Simulation summary

Ni₃S (space group C2/m), shear strain of +5.4% between the [010] and [100] directions
functional: r²SCAN
mean distance to the nearest neighbour: 2.185 Å
shortest distance from S to its first shell of neighbours: 2.159 Å
longest distance from S to its first shell of neighbours: 2.564 Å

C₃H₆Cl₆Si₃ (space group P1̄), 2 GPa
functional: r²SCAN+D3(BJ)
lattice constant a: 5.981 Å
lattice constant b: 7.739 Å
lattice constant c: 12.03 Å
density: 2.138 g/cm³
mean distance to the nearest neighbour: 1.536 Å
shortest distance from Si to its first shell of neighbours: 1.843 Å
experiment: C3H6Cl6Si3 (P-1): a = 6.269, b = 8.241, c = 12.869 Å (single crystal, 293 K, single-crystal X-ray diffraction, on the paper's own axes)

AlMo₂Co₃ (space group P4/mmm), using the Ti₃Mo₂Al cell parameters
functional: MGGAC
computed band gap: 0.00 eV

SnSiO₄ (space group F4̄3m)
functional: LDA
remark: doubtful: it includes the strain energy of another functional's geometry
formation energy: -2.26 eV/atom

C₅H₇N₁₁O₆ (space group P1̄), 1 GPa
functional: rVV10
volume: 9.3 Å³/atom
experiment: C5H7N11O6 (P-1) at ambient pressure: volume 9.97 Å³/atom (150 K, diffraction)

LaSrF₅ (space group P4/mmm)
functional: vdW-DF3-opt2
computed band gap: 5.35 eV

Pb2RuTaO6 (space group P4/mmm)
functional: r²SCAN+SOC
density of states within about 0.2 eV of the Fermi level: 0.214 states/eV per atom
largest spin moment on one atom: 0.769 μB
largest orbital moment on one atom, in size: 0.033 μB

Bi₂ZnZr₆ (space group P6̄2m)
functional: GGA-PBEsol
density of states within about 0.2 eV of the Fermi level: 0.570 states/eV per atom

Co₂UGe₂ (space group I4/mmm)
functional: rVV10
volume: 16.2 Å³/atom
experiment: volume 15.81 Å³/atom (diffraction)

Ni₂Co₉Fe (space group P3m1)
functional: PBEsol+SOC
density of states within about 0.4 eV of the Fermi level: 1.034 states/eV per atom
largest spin moment on one atom: 2.256 μB
largest orbital moment on one atom, in size: 0.074 μB

CoRhRu (space group P3m1)
functional: r²SCAN
net magnetic moment: 0.75 μB/atom

Al₂CrNb₃C₂ (space group P3m1)
functional: r²SCAN
density of states within about 0.2 eV of the Fermi level: 0.393 states/eV per atom